Calculated properties

According to HSE06, Au1 Ba2 O8 P2 (C2/m, monoclinic) has a calculated band-gap energy of 2.37 eV. At the r2SCAN+rVV10 level, Fe3 Se5 Ta1 (P-1, triclinic) shows a calculated band-gap energy of 0.18 eV. According to r2SCAN, Ge1 Sn1 (F-43m, cubic) has a calculated band-gap energy of 0.00 eV. According to HSE06, Se2 Te1 Zn3 (I-4m2, tetragonal) has a calculated band-gap energy of 2.11 eV. According to r2SCAN, Ir3 Mn1 (R-3m, rhombohedral) has a calculated band-gap energy of 0.00 eV. At the r2SCAN+U level, Cr1 O5 Pt1 Y1 (P21/c, monoclinic) shows a calculated band-gap energy of 1.64 eV. At the HSE06 level, In1 N5 Y4 (R3m, rhombohedral) shows a calculated band-gap energy of 2.20 eV. At the r2SCAN level, Hf3PtC2 (P21/m) shows a calculated band-gap energy of 0.00 eV. According to HSE06, ScZnCH (R-3m, rhombohedral) has a calculated band-gap energy of 0.00 eV. At the r2SCAN+rVV10 level, Cu3 Pd9 Rb8 S16 (Cm, monoclinic) shows a calculated band-gap energy of 0.55 eV. At the HSE06 level, ScPdAs (F-43m) shows a calculated band-gap energy of 0.76 eV. According to r2SCAN, Ge3 Sr1 W5 (P4/mmm, tetragonal) has a calculated band-gap energy of 0.00 eV. According to r2SCAN, Sr5C2Te (P-6m2) has a calculated band-gap energy of 0.00 eV. At the r2SCAN level, Co2 Fe3 (I4/mmm, tetragonal) shows a calculated band-gap energy of 0.00 eV. At the GW (G₀W₀@HSE06) level, K2CdO(O2) (Cc) shows a calculated band-gap energy of 4.42 eV. According to DD-r2SCANH with spin-orbit coupling, Mg2 N3 Nb1 (Cmc21, orthorhombic) has a calculated band-gap energy of 4.37 eV. At the HSE06 level, NiCdZn (Imma) shows a calculated band-gap energy of 0.00 eV. According to r2SCAN, Co1 Ga6 Mn1 (Cmmm, orthorhombic) has a calculated band-gap energy of 0.00 eV. According to r2SCAN, N1 Y3 (I4/mmm, tetragonal) has a calculated band-gap energy of 0.00 eV. At the HSE06 level, Au1 O3 Ti1 (Cmmm, orthorhombic) shows a calculated band-gap energy of 0.00 eV. At the r2SCAN level, Ge1 Si2 Sn1 (I-42d, tetragonal) shows a calculated band-gap energy of 0.75 eV. According to r2SCAN, Cd1 Mn2 Pd9 (P4/mmm, tetragonal) has a calculated band-gap energy of 0.00 eV. According to r2SCAN+U, Fe3 In6 O18 V1 Zn2 (P-62m, hexagonal) has a calculated band-gap energy of 2.16 eV. At the r2SCAN+rVV10 level, ZrSeS (P21/m) shows a calculated band-gap energy of 0.86 eV. In the lab, ZrSeS (alloy, P-3m1) shows a band gap of 1.32 eV (optical absorption). At the HSE06 level, Al1 In1 S6 Si2 (R3, rhombohedral) shows a calculated band-gap energy of 2.72 eV. According to r2SCAN, Co1 In2 Ir3 Ni1 (P3, trigonal) has a calculated band-gap energy of 0.00 eV. According to r2SCAN+U+rVV10, Cu1 O10 Zn9 (P1, triclinic) has a calculated band-gap energy of 1.15 eV. According to r2SCAN, Mn1 Pr2 Te5 Tl1 (C2/m, monoclinic) (remark: 4f levels left out) has a calculated band-gap energy of 0.66 eV. According to r2SCAN, C4 La2 Ni2 Pt1 Sc1 (Cm, monoclinic) has a calculated band-gap energy of 0.00 eV. At the HSE06 level, Ge1 O6 Tc2 (C2/m, monoclinic) shows a calculated band-gap energy of 2.90 eV. At the r2SCAN+rVV10 level, Li1 O3 (Imm2, orthorhombic) shows a calculated band-gap energy of 1.45 eV. According to r2SCAN, SrCaSn4 (P-3m1) has a calculated band-gap energy of 0.00 eV.